Computed values

PET-OMAD-S (machine-learned potential) predicts that orthorhombic rubidium metavanadate [#57] has a volume per atom of 17.1 Å³/atom. Experiment gives it a volume of 17.18 Å³/atom (diffraction).
r²SCAN gives monoclinic barium orthosilicate [#11] a volume per atom of 17.8 Å³/atom. Experiment gives Ba2SiO4 (Pnma) a volume of 15.84 Å³/atom (diffraction).